Computed values

Crystal, Space group, Method, Volume [Å³/atom], experiment
Zn11Sn3Ge4Sb2Te10, I-4m2, r2SCAN+rVV10, 28.3, -
BaCoO2, "P3121, No. 152", r2SCAN+U, 16.8, volume 16.62 Å³/atom (diffraction)
CsH4LiMg, "P21/m, No. 11", DFT-r2SCAN, 17.4, -
Sb3Te5, "I4/mmm, No. 139", r2SCAN+rVV10, 31.2, -
Ba2MoO6Zr, "I4/mmm, No. 139", r2SCAN+U, 14.2, -
Ag2Cu3O6, P-1, DFT-r2SCAN, 12.0, -
chlorine monofluoride, "P21/c, No. 14", rev-vdW-DF2, 18.7, -
rock-salt caesium hydride, "Fm-3m, No. 225", r2SCAN+rVV10, 31.0, volume 32.40 Å³/atom (diffraction)
Cr8Cu2GdInS16, "R3m, No. 160", DFT-r2SCAN, 18.7, -
Co3RhSi2, "P4/mmm, No. 123", DFT-r2SCAN, 11.4, -
CuO5Y3, "P-1, No. 2", DFT-r2SCAN, 14.9, -
GaN4Ti3, "P3m1, No. 156", DFT-r2SCAN, 10.0, -